First-principles data

Formula & Space group & System & Method & Remark & Result & lab value \\
\hline
Sc$_5$Co$_4$Pb & P4/mmm & - & PBEsol & - & mass density 6.733 g/cm3; average distance from each atom to its closest neighbor 2.698 Å; a-axis length 3.078 Å; cell length c 17.39 Å; average nearest-neighbor distance at the 12-coordinate Pb site 3.247 Å & - \\
Sc2Te3 & Fddd & +1.5% biaxial strain in the (100) plane & r²SCANh & - & computed energy band gap 0.82 eV & - \\
Sn7S2SeTe4 & R3m & - & r2SCAN & - & ΔE$_f$ -0.31 eV per atom & - \\
Rh$_4$Zn$_3$P & I4/mmm & - & PET-MAD-S 1.6 (machine-learned potential) & - & isotropic shear modulus μ (Hill approximation) 75.67 GPa; Hill-averaged Young's modulus 199.8 GPa; elastic stiffness c11 299.2 GPa; elastic stiffness c12 126.5 GPa; elastic stiffness c13 136.0 GPa; elastic stiffness c33 268.7 GPa & - \\
WNi$_7$ & Fm$\bar{3}$m & - & LDA & doubtful: it includes the strain energy of another functional's geometry & ΔE$_f$ -0.01 eV per atom & - \\
Sr3HfTiO7 & I4mm & - & WC & - & computed minimum direct band gap 2.113 eV & - \\
Ta2MnPd9 & P4/mmm & - & PBEsol & - & elastic stiffness c13 164.4 GPa; elastic stiffness c33 294.1 GPa; elastic stiffness c44 119.8 GPa; largest on-site spin moment 4.198 μ_B; ν$_{VRH}$ 0.303; polycrystalline longitudinal elastic wave velocity v$_l$ 5.144 km s⁻¹ & - \\
La$_4$ZnCd$_2$HgSi$_4$ & C2 & at 4.5 GPa & PBEsol & - & computed energy band gap 0.00 eV & - \\
HfZr$_4$Zn & P4/mmm & +1.5% biaxial strain in the (100) plane, other dimensions held & r2SCAN & - & electronic density of states near the Fermi level (within about 0.2 eV) 1.265 states/eV per atom; E$_{strain}$ 6.315 meV atom⁻¹; mean in-plane stress σ$_∥$ (positive = tensile) 3.158 GPa & - \\
FePt2Mn & Pmmm & - & PBEsol & not the ground state & magnetocrystalline anisotropy K per atom (K > 0 for an easy axis) -1.123 meV atom⁻¹; MCA energy density (+ easy axis, − easy plane) -13.08 MJ/m³; m$_L$ (most magnetic element) 0.037 μ_B; ν$_{VRH}$ 0.299; polycrystalline longitudinal elastic wave velocity v$_l$ 4.453 km s⁻¹; aggregate shear-wave velocity V$_S$ 2.384 km s⁻¹ & - \\
Sn2SiPTe2 & P-4m2 & constrained to the Ti2SiPTe2 lattice & r²SCAN+rVV10 & - & electronic density of states near the Fermi level (within about 0.2 eV) 0.416 states/eV per atom & - \\
tribarium tungstate (Ba$_3$WO$_6$) & Fm$\bar{3}$m & at 5 GPa & HSE06 & - & CBM effective mass 0.63 m_e & - \\
zinc antimonate (ZnSb$_2$O$_6$) & C2/m & at 10 GPa & HSE06+BSE & - & refractive index at 589 nm including excitonic effects 2.104 & - \\
vanadium monotelluride (VTe) & Cmcm & +2% biaxial strain in the (001) plane & PBEsol & - & largest on-site spin moment 1.761 μ_B; E$_{strain}$ 4.926 meV atom⁻¹; mean in-plane stress σ$_∥$ (positive = tensile) 2.027 GPa & - \\
TaV$_5$ & P$\bar{3}$m1 & - & PET-OMat-S (machine-learned potential) & without LO-TO splitting & top zone-centre optical mode 249 cm^-1 & - \\
LiSr$_2$AuO$_4$ & P4/mmm & - & mBJ & - & computed minimum direct band gap 2.698 eV & - \\
Zr$_6$ZnSb$_2$ & P$\bar{6}$2m & at 2 GPa & PBEsol & - & average volume per atom 21.0 Å3/atom & - \\
Nb$_5$V$_2$ & R$\bar{3}$m & - & HSE06 & doubtful: it includes the strain energy of another functional's geometry & ΔE$_f$ 0.04 eV per atom & - \\
HfZr5C6 & C2/m & - & HSE06 & - & electronic density of states near the Fermi level (within about 0.4 eV) 0.104 states/eV per atom & - \\
SrB$_2$S$_4$ & R$\bar{3}$ & +1% biaxial strain in the (0001) plane & r2SCAN & - & average volume per atom 22.8 Å3/atom & unstrained SrB2S4 (R-3): volume 21.93 Å³/atom (diffraction) \\
Zr$_3$TaAl$_2$C$_2$ & P$\bar{3}$m1 & - & SevenNet-l3i5 (machine-learned potential) & - & ΔE$_f$ -0.63 eV per atom & - \\
Zr$_2$Pt$_3$S$_5$Se$_5$ & P3m1 & - & rev-vdW-DF2 & - & electronic density of states near the Fermi level (within about 0.4 eV) 0.162 states/eV per atom & - \\
LaAg3Al2 & P6/mmm & - & PET-MAD-S 1.6 (machine-learned potential) & - & average volume per atom 20.1 Å3/atom & volume 20.21 Å³/atom (diffraction) \\
lanthanum chromate(V) & I4_1/a, no. 88 & antiferromagnetic order between adjacent (001) planes & PBEsol & - & electronic density of states near the Fermi level (within about 0.4 eV) 0.414 states/eV per atom; largest on-site spin moment 0.853 μ_B; ΔE vs. ferromagnetic start 18.57 meV per Cr atom & - \\
Be$_2$Zn$_3$S$_5$ & R3m & -1.2% uniaxial strain along [0001] & AK13 & - & computed energy band gap 4.32 eV & - \\
Hf$_5$Pt$_3$ & P4/mmm & - & PET-OMat-S (machine-learned potential) & without LO-TO splitting & top zone-centre optical mode 159 cm^-1 & - \\
In$_3$Ga$_2$As$_5$ & C2 & on the lattice of In3Ga2P5 & r2SCAN & - & average distance from each atom to its closest neighbor 2.424 Å; average nearest-neighbor distance at the 4-coordinate As site 2.479 Å & - \\
CsRbK$_2$Ca$_4$P$_4$ & I4mm & - & PBEsol & - & average volume per atom 31.7 Å3/atom & - \\
TiNb4 & C2/m & +0.8% uniaxial strain along [100] & TASK & - & electronic density of states near the Fermi level (within about 0.2 eV) 1.211 states/eV per atom & - \\
Y$_2$MnNi$_4$Sb$_3$ & P$\bar{4}$m2 & - & PBEsol & - & bulk modulus 120 GPa & - \\
Pt3Ni3Ge4 & Cm & at 2.5 GPa & r2SCAN & - & first-shell Pt bond distance (max.) 2.856 Å; dilatation ΔV/V -1.447 % & - \\
Pt3CuSi6 & R-3m & - & r2SCAN & - & computed energy band gap 0.00 eV & - \\